First-principles data

- cadmium tin phosphide chalcopyrite: r2SCAN meta-GGA atomization energy per atom 2.95 eV/atom
- hcp thallium: vdW-DF3-opt2 longitudinal sound speed 1.91 km s⁻¹, transverse acoustic velocity 0.769 km s⁻¹, ΘD 81.7 K [lab value: longitudinal speed of sound = 1630 m/s (293 K), transverse speed of sound = 480 m/s, Debye temperature = 78.5 K (α, A3)]
- delta-tungsten carbide: BLYP stiffness matrix element C33 871 GPa, stiffness matrix element C44 261 GPa, stiffness matrix element C66 214 GPa [lab value: C33 = 972 GPa (single crystal, ultrasonic pulse-echo), C44 = 328 GPa (single crystal, ultrasonic pulse-echo)]
- chromium germanium carbide MAX phase (space group P63/mmc): DFT-LDA unit cell dimension a 2.879 Å, unit-cell parameter c 11.765 Å [lab value: a = 2.95, c = 12.08 Å (MAX phase)]